First-principles data

Ba1 Ca1 Nb1 O6 Y1 (space group F-43m) by MACE-MPA-0 (machine-learned potential) → E_form -3.09 eV/atom
Cd1 Mg3 O4 (space group Pm) by MACE-MPA-0 (machine-learned potential) → isotropic shear modulus μ (Hill approximation) 35.37 GPa, Hill-averaged Young's modulus 94.64 GPa
α-lithium metaborate, -0.75% [001] uniaxial strain by PBEsol → mean atomic volume 9.2 Å3/atom [experiment: unstrained LiBO2 (P21/c): volume = 9.26 Å³/atom (diffraction)]
Al1 As3 Ga6 Sb4 (space group R3m) by PBE → cell parameter a 4.266 angstrom, lattice constant c 73.04 angstrom, theoretical density 5.008 g/cc, mean nearest-neighbour distance 2.563 angstrom
O8 Si3 Sn1 (space group Immm) by HSE06 → calculated energy gap 5.36 eV
barium lanthanum indate (space group I4mm) by PBEsol → mean atomic volume 15.9 Å3/atom
alpha-diplatinum silicide, -0.5% (001) biaxial strain by PBE (remark: without LO-TO splitting) → highest-frequency Γ mode without LO–TO splitting 335 cm⁻¹
Se (space group Pmma), -1.2% biaxial strain in the (100) plane by PBEsol (remark: doubtful) → mean magnitude of the group velocity on the Fermi surface 11.43 10⁵ m/s
AgVSi2O6 (space group C2/c) by PBE+U → magnetic moment per atom 0.20 μB/atom
T′-La2CuO4 (space group I4/mmm), +2.4% uniaxial strain along [110] by PBEsol → cell parameter a 4.001 angstrom, lattice constant c 12.43 angstrom, theoretical density 6.769 g/cc, mean nearest-neighbour distance 2.208 angstrom, shortest La–neighbor distance in the first coordination shell 2.364 angstrom, longest La–X distance (X = first-shell neighbor) 2.364 angstrom [experiment: unstrained La2CuO4 (Cmce): density = 7.03 g/cm³ (single crystal, annealed in N2); unstrained La2CuO4 (K2NiF4 type, I4/mmm): a = 3.79, c = 13.19 Å (oxygen excess delta, non-superconducting)]
Cu2 Hf1 Mg1 Se4 (space group P-3m1) by PBEsol → mean atomic volume 23.0 Å3/atom
Al2 O6 Sr1 Zr1 (space group P4/mmm) by MACE-MPA-0 (machine-learned potential) (remark: without LO-TO splitting) → highest-frequency Γ mode without LO–TO splitting 820 cm⁻¹
TiVO4 (space group I-4m2), started as Pmn21 by vdW-DF-C09 → magnetic moment per atom 0.15 μB/atom
delta-WN (space group P-6m2), +1.2% uniaxial strain along [1-100] by AM05 → electronic density of states near the Fermi level (within about 0.2 eV) 0.526 states/eV per atom, mean magnitude of the group velocity on the Fermi surface 6.933 10⁵ m/s
GeO2 (space group Pccn) by PBE → direction-averaged hole mass mh (harmonic mean) 2.681 m_e
arsenic, two-dimensional (2D) nanosheet by PBEsol → mean in-plane stiffness (2D Young's modulus) 35.59 N/m
zirconium dioxide (space group P4_2/nmc), biaxially strained by +3.6% in the (001) plane, cell otherwise fixed by PBEsol → calculated energy gap 3.40 eV [experiment: unstrained ZrO2 (tetragonal, P42/nmc): band gap = 5.78 eV (direct)]
Co1 Ge1 Pt1 Si1 (space group Pm), -1.5% (100) biaxial strain by PET-OMAD-S (machine-learned potential) → ΔE vs. the undeformed cell 4.831 meV per atom, average in-plane stress (σxx + σyy)/2 (tensile > 0) -3.802 GPa
La2 Mg1 O4 (space group I4/mmm) by SevenNet-0 (machine-learned potential) → mean atomic volume 13.8 Å3/atom
Co1 Si1 Ti1 (space group P-62m), +0.75% [0001] uniaxial strain by PBEsol → cell parameter a 5.951 angstrom, lattice constant c 3.712 angstrom, theoretical density 5.901 g/cc, mean nearest-neighbour distance 2.394 angstrom, shortest Si–neighbor distance in the first coordination shell 2.304 angstrom, longest Si–X distance (X = first-shell neighbor) 2.595 angstrom
Hf1 N2 Ti1 (space group C2), +1.2% (001) biaxial strain by PBEsol → electronic density of states near the Fermi level (within about 0.4 eV) 0.391 states/eV per atom, ΔE vs. the undeformed cell 4.588 meV per atom, average in-plane stress (σxx + σyy)/2 (tensile > 0) 5.870 GPa
As1 Ga3 Sb2 (space group Imm2) by PBE → E_form -0.22 eV/atom
Ge1 Si1 (space group Cm) by r2SCAN → ΔE relative to the I212121 configuration 1.101 meV per atom
TaVRu2 (space group P4/mmm) by PBEsol → E_form -0.27 eV/atom